DFT results

HSE run on LaGd3V4O16 in C222, No. 21 finished: calculated energy gap = 4.52 eV
r²SCAN run on CeCdSn2 in P4/mmm finished: cell volume per atom = 25.8 Å3/atom
r²SCAN run on Pd2CrSe2 in Ibam, No. 72 finished: Pd 4d orbital occupancy per atom = 9.2, barycentre of the filled part of the Pd 4d band referenced to the Fermi energy = -2.58 eV, Cr 3d orbital occupancy per atom = 5.0, barycentre of the filled part of the Cr 3d band referenced to the Fermi energy = -2.16 eV, Se 4p orbital occupancy per atom = 4.4, barycentre of the filled part of the Se 4p band referenced to the Fermi energy = -4.23 eV
r²SCAN run on K4(O2)6Br in Im-3, No. 204 finished: depth of the other spin channel's band edge below the valence band maximum = 0.01 eV, opposite-spin conduction band edge above the CBM = 0.09 eV
r²SCAN run on Li2MgTl in Fm-3m, No. 225 finished: real part ε_1 of the complex permittivity for 633 nm light = 4.9, imaginary part of the dielectric constant at a wavelength of 633 nm = 26
r²SCAN run on Rb2RuO2F4 in C2/m, No. 12 finished: F 2p orbital occupancy per atom = 5.6, centre of gravity of the occupied F 2p states with respect to the top of the valence band = -3.28 eV
r²SCAN run on AuSb2 in Pa-3 finished: calculated E_g^SOC = 0.00 eV; vs experiment: band gap 0 eV (a metal, no gap)
r2SCAN+rVV10 run on CuBr2·4H2O in P21/c, No. 14 finished: elastic constant C44 = 14.3 GPa, elastic constant C55 = 10.5 GPa, elastic constant C66 = 9.3 GPa, elastic constant C15 = -5.2 GPa, elastic constant C25 = -2.9 GPa, elastic constant C35 = 0.0 GPa
r²SCAN run on Sr2Pd4GeBi3 in P-4m2, No. 115 finished: cell volume per atom = 24.2 Å3/atom
r2SCAN+U shifted to the HSE06 gap run on AcNiIrO6 in P312, No. 149 finished: calculated onset energy in excess of the band gap E_g = 0.04 eV, energy at which direct absorption first reaches 10 per micrometre = 1.89 eV, direct-transition absorption coefficient α(589 nm) = 25 per μm, ideal PCE at 0.5 μm absorber thickness (direct transitions only) = 27.7 %
r²SCAN run on Co7Ni2Ir in C2/m, No. 12 finished: Ni atomic magnetic moment μ(Ni) = 0.77 μB, Ir atomic magnetic moment μ(Ir) = 0.69 μB
r²SCAN run on Fe2MnAl in F-43m, No. 216 finished: cell volume per atom = 12.6 Å3/atom
r²SCAN run on MnAuSb in F-43m, No. 216 finished: mean Mn Bader volume = 12.1 Å³, mean Au Bader volume = 25.0 Å³, mean Sb Bader volume = 26.5 Å³
HSE run on KFeCrF6 in C2/c, No. 15 finished: calculated minimum vertical gap between the valence and conduction bands = 4.22 eV
r²SCAN run on Y2Ir4CuP3 in P-4m2 finished: density of states at the Fermi level with spin-orbit coupling = 0.32 per eV per atom, E_coh (SOC) = 5.75 eV atom⁻¹
r2SCAN shifted to the HSE06 gap run on Ca2CdP2 in Cmc21 finished: long-wavelength refractive index = 2.87, optical permittivity ε_opt = 8.26, RI at 589 nm = 3.35, double refraction at long wavelengths = 0.083, birefringence at 589 nm = 0.171, energy at which direct absorption first reaches 1 per micrometre = 2.24 eV
r²SCAN run on Ti4IrZn3 in P4/mmm, No. 123 finished: worst-axis ρ_0λ = 55.5 ×10⁻¹⁶ Ω m²
r2SCAN+rVV10 run on Cs4Bi2O5 in Cm finished: electron effective mass m* = 1.30 m_e
r2SCAN+rVV10 run on Cs2LiScSb2 in Ibam finished: electron effective mass along c = 0.97 m_e, effective mass of electrons along the crystallographic a axis = 1.4 m_e, effective mass of electrons along the crystallographic b axis = 3.8 m_e
r²SCAN run on Sr3Ag2In7 in R-3m finished: N(E_F) = 0.39 per eV per atom
r2SCAN+rVV10 run on K2PoBr6 in P21/c finished: cell volume per atom = 33.9 Å3/atom
r2SCAN+rVV10 run on MgPu2I6 in C2/m, No. 12 finished: electron effective mass m* = 9.10 m_e
r2SCAN with spin–orbit coupling run on Rb2GeF4 in Cmcm, No. 63 finished: VB spin splitting = 0.00 meV, VB spin-splitting coefficient α = 0.00 eV Å, magnitude of the conduction-band spin splitting = 0.00 meV, spin-splitting coefficient α for conduction electrons = 0.00 eV Å
r²SCAN run on CaNi2Si in R-3m, No. 166 finished: N(E_F) = 0.51 per eV per atom